DFT results

Within r2SCAN, titanium incorporated on the tantalum sublattice ($\mathrm{Ti_{Ta}}$) in C$_{3}$Nb$_{5}$Ta (R3) (1 out of 4) is found to have a DOS within ~0.4 eV of E$_{F}$ of 0.418 states/eV per atom. Within vdW-DF2, tellurium incorporated on the aluminum sublattice ($\mathrm{Te_{Al}}$) in AgAlS$_{2}$ (P3m1) (dopant: Te, 11.1%) is found to have a theoretical width of the largest electronic gap close to E$_{F}$ of 1.598 eV and a theoretical E$_{LUMO}$ − E$_{HOMO}$ of 0.000 eV. In the lab, undoped AgAlS2 (I-42d) shows a band gap of 3.13 eV (single crystal, room-temperature gap). A neutral Au-on-Ag antisite in Au5AgSb (P4/mmm) (28-atom cell, from the pure elements) was studied in r2SCAN, where its E$_{form}$ equals 0.18 eV. LaPdGaN (P4/nmm) was studied in r2SCAN, where its lattice parameter a equals 3.931 Å and its unit-cell edge length c equals 9.101 Å. Within rVV10, silicon incorporated on the arsenic sublattice ($\mathrm{Si_{As}}$) in AsS$_{2}$Sb$_{2}$ (C2/m) (1 out of 6) is found to have a DOS within ~0.4 eV of E$_{F}$ of 0.251 states/eV per atom. A neutral missing Se atom (VSe) (site 1 of 6) in monoclinic W3ReS2Se6 (#6) (relative to the pure elements, supercell of 24 atoms) was studied in r2SCAN+rVV10 (remark: doubtful: the cells may differ in a second way, such as a distortion that only some of them made, so their differences needn't come from the stated change), where its E$_{form}$ equals 2.99 eV. Within PBEsol, AlZn (100) (P4/nmm) (film thickness 9.8 Å) is found to have a specific surface energy of 1.00 J m⁻². Within WC, MoRu$_{2}$ (0001) (P6$_{3}$/mmc) (film thickness 13.0 Å) (remark: doubtful: it includes the strain energy of another functional's geometry) is found to have a specific surface energy of 2.41 J m⁻². Within SevenNet-0 (machine-learned potential), BaInPd (10$\bar{1}$0) (P$\bar{6}$2m) (film thickness 20.1 Å) is found to have a specific surface energy of 0.30 J m⁻². Si substituting for Ti in 1T-TiSe2 (P-3m1) (1 in 9) was studied in LDA, where its DOS within ~0.4 eV of E$_{F}$ equals 0.359 states/eV per atom. A two-dimensional structure of NiSe$_{6}$V$_{2}$ (C2/m) (1 layer thick) was studied in rVV10, where its formation energy equals -0.38 eV per atom. Within r2SCAN, Pt2AgGa (P4/mmm) is found to have a lattice parameter a of 2.893 Å and a unit-cell edge length c of 7.356 Å. 4H(b)-Se$_{2}$Ta was studied in r2SCAN+rVV10, where its lattice parameter a equals 3.470 Å and its unit-cell edge length c equals 25.26 Å. Experimentally, it has a = 3.46, c = 25.18 Å (4H(b)). AgInTe$_{2}$ (I$\bar{4}$2d) was studied in HSE06+SOC, where its theoretical width of the largest electronic gap close to E$_{F}$ equals 0.717 eV and its theoretical E$_{LUMO}$ − E$_{HOMO}$ equals 0.717 eV. In experiments on it, the band gap is 0.96 eV (chalcopyrite). A sheet of Zr3S2Se4 (C2/m) (3 layers) was studied in r2SCAN+D3(BJ), where its mean distance to the closest neighbouring atom equals 2.610 Å, its thickness between the outermost atoms equals 15.43 Å and its avg. interlayer spacing equals 6.114 Å. FeHf$_{4}$Pt (P4/mcc) was studied in PET-OMat-S (machine-learned potential), where its incompressibility equals 137 GPa. Niobium incorporated on the silicon sublattice ($\mathrm{Nb_{Si}}$) in SiTe$_{2}$ (C2/c) (1 out of 12) was studied in DD-RSH-CAM, where its theoretical width of the largest electronic gap close to E$_{F}$ equals 1.121 eV, its theoretical E$_{LUMO}$ − E$_{HOMO}$ equals 1.121 eV, its total spin magnetic moment of the cell equals 1 μ_B and its maximum local spin moment equals 0.870 μ_B. Cl$_{12}$Cs$_{2}$TaV (P2/m) was studied in PBEsol (remark: doubtful), where its harmonic average of the effective mass of holes over crystal directions equals 3.065 m_0. Within BEEF-vdW, Al$_{5}$Fe$_{4}$Ni (P4/mmm) (remark: doubtful: it includes the strain energy of another functional's geometry) is found to have a formation energy of -0.39 eV per atom. Within r2SCAN+SOC, La$_{2}$Pd$_{2}$RhSn$_{3}$Y (010) (Amm2) (film thickness 13.1 Å) is found to have a DOS within ~0.2 eV of E$_{F}$ of 0.491 states/eV per atom. Within HSE06, a (110)-oriented film of Al$_{5}$Ni (thickness ~8 Å, Cu replacing the outermost Al atoms) is found to have an electron work function of 4.33 eV. Nickel incorporated on the silicon sublattice ($\mathrm{Ni_{Si}}$) in Ir$_{2}$Si (Pnma) (1 out of 8) was studied in r2SCAN, where its ΔE$_{sub}$ equals 2.09 eV. Within PBEsol, the (100) surface of Nb2PdSi2 (P4/mbm) (12.8 Å film) is found to have an electron work function of 3.89 eV. Within LDA+SOC, iron incorporated on the niobium sublattice ($\mathrm{Fe_{Nb}}$) in AlB2-type B$_{2}$Nb (P6/mmm) (1 out of 8) is found to have a DOS within ~0.4 eV of E$_{F}$ of 0.384 states/eV per atom, a total spin magnetic moment of the cell of 2.17 μ_B, a maximum local spin moment of 2.029 μ_B and a largest single-atom μ$_{orb}$ (magnitude) of 0.045 μ_B. Within r2SCAN, calcium incorporated on the platinum sublattice ($\mathrm{Ca_{Pt}}$) in CoO$_{2}$Pt delafossite (dopant: Ca, 25%) is found to have a lattice parameter a of 2.860 Å, a unit-cell edge length c of 18.09 Å, a mean distance between the dopant and its 2 nearest neighbours of 2.150 Å and a volume change per atom of 4.402 %. Mg$_{2}$S$_{5}$Zn$_{3}$ (100) (Imm2) (film thickness 5.8 Å) was studied in rMS-RPBEl (remark: doubtful: it includes the strain energy of another functional's geometry), where its specific surface energy equals 0.44 J m⁻². KO$_{6}$RuTe (11$\bar{2}$0) (P312) (film thickness 7.8 Å) was studied in r2SCAN (remark: not the ground state), where its ionization potential (IP) equals 6.22 eV. Cobalt incorporated on the nickel sublattice ($\mathrm{Co_{Ni}}$) (12-fold site) in CeNi$_{9}$Si$_{2}$ (I4$_{1}$/amd) (1 out of 18) was studied in r2SCAN+rVV10, where its DOS within ~0.4 eV of E$_{F}$ equals 1.041 states/eV per atom. Within HSE06, AgZr$_{3}$ (Pm$\bar{3}$n) is found to have a DOS within ~0.4 eV of E$_{F}$ of 0.826 states/eV per atom. NpRu$_{2}$Si$_{2}$ (100) (I4/mmm) (film thickness 4.1 Å) was studied in PBEsol, where its specific surface energy equals 2.29 J m⁻². Within PBEsol, the (10-10) surface of Mg2Tl (P-62m) (7.0 Å film) is found to have an electron work function of 3.90 eV. CdHgMgS$_{4}$Zn (Cm) was studied in PBEsol, where its mean bond length at the Hg site for 4-fold coordination equals 2.550 Å and its mean bond length at the Mg site for 4-fold coordination equals 2.435 Å.